formula; space group; system; measured; theory; remark; result
GeMoSi₅W₂; Fmm2, No. 42; +2.4% biaxial strain in the (001) plane; -; LDA; -; "a-axis length 4.633 Å; cell length b 13.92 Å; c-axis length 7.768 Å; density ρ 8.975 g/cm^3; nearest-neighbor distance averaged over all atoms 2.570 Å; shortest Ge nearest-neighbour distance 2.571 Å"
GeSbScSe₄; I4̄m2, No. 119; -; -; GGA-PBEsol; -; "a-axis length 5.551 Å; c-axis length 11.02 Å; density ρ 5.432 g/cm^3; nearest-neighbor distance averaged over all atoms 2.710 Å"
AgO; P4₂/mmc, No. 131; -; AgO (P21/c): density = 7.5 g/cm³ (298 K); GGA-PBEsol; -; "a-axis length 3.227 Å; c-axis length 5.477 Å; density ρ 7.214 g/cm^3; nearest-neighbor distance averaged over all atoms 2.116 Å"
H₂HfO₆Sb₂; P3̄m1, No. 164; at 3 GPa; -; PBE+D3(BJ); -; "a-axis length 5.933 Å; c-axis length 4.784 Å; density ρ 5.921 g/cm^3; nearest-neighbor distance averaged over all atoms 1.825 Å; shortest Hf nearest-neighbour distance 2.046 Å; longest Hf bond length in the first coordination shell 2.046 Å"
AgCu3Ni2Sn2; Amm2; +3% biaxial strain in the (010) plane; -; GGA-PBE; -; "a-axis length 4.522 Å; cell length b 5.524 Å; c-axis length 9.750 Å; density ρ 8.908 g/cm^3; nearest-neighbor distance averaged over all atoms 2.669 Å; shortest Sn nearest-neighbour distance 2.699 Å"
Ag2GeTe3; Cc; -; -; GGA-PBEsol; -; "a-axis length 7.553 Å; cell length b 13.32 Å; c-axis length 7.595 Å; density ρ 6.146 g/cm^3; nearest-neighbor distance averaged over all atoms 2.649 Å; lattice parameter β (conventional cell) 108.4 deg"
CoGeNa₂O₄; Pmn2₁, No. 31; -2% biaxial strain in the (100) plane; -; GGA-PBEsol; -; "a-axis length 6.457 Å; cell length b 6.085 Å; c-axis length 5.247 Å; density ρ 3.891 g/cm^3; nearest-neighbor distance averaged over all atoms 1.899 Å; shortest Ge nearest-neighbour distance 1.757 Å"
HfVO4; Cmmm; -; -; GGA-PBEsol; -; "a-axis length 6.527 Å; cell length b 6.589 Å; c-axis length 3.080 Å; density ρ 7.356 g/cm^3; nearest-neighbor distance averaged over all atoms 1.951 Å; shortest V nearest-neighbour distance 1.911 Å"
MnTe₃Zn₂; Cm, No. 8; -1.6% uniaxial strain along [100]; -; GGA-PBE; -; "a-axis length 7.616 Å; cell length b 13.22 Å; c-axis length 4.297 Å; density ρ 5.282 g/cm^3; nearest-neighbor distance averaged over all atoms 2.674 Å; shortest Te nearest-neighbour distance 2.666 Å"
CoIrNi; P3m1, No. 156; -; -; GGA-PBEsol; doubtful; "a-axis length 2.601 Å; c-axis length 6.111 Å; density ρ 14.37 g/cm^3; nearest-neighbor distance averaged over all atoms 2.481 Å; shortest Ni nearest-neighbour distance 2.443 Å; longest Ni bond length in the first coordination shell 2.601 Å"
Co₄NiSi₁₀; C2/m, No. 12; -1.2% uniaxial strain along [010]; -; GGA-PBE; -; "a-axis length 12.61 Å; cell length b 3.751 Å; c-axis length 9.331 Å; density ρ 4.962 g/cm^3; nearest-neighbor distance averaged over all atoms 2.309 Å; shortest Ni nearest-neighbour distance 2.333 Å"
PbSb2O6-type CaO₆Sb₂; P3̄1m, No. 162; +2.25% uniaxial strain along [1-100]; unstrained CaO6Sb2 (P-31m): a = 5.24, c = 5.022 Å (294 K, diffraction); GGA-PBEsol; -; "a-axis length 5.347 Å; c-axis length 4.992 Å; density ρ 5.182 g/cm^3; nearest-neighbor distance averaged over all atoms 2.046 Å; shortest Ca nearest-neighbour distance 2.388 Å; longest Ca bond length in the first coordination shell 2.409 Å"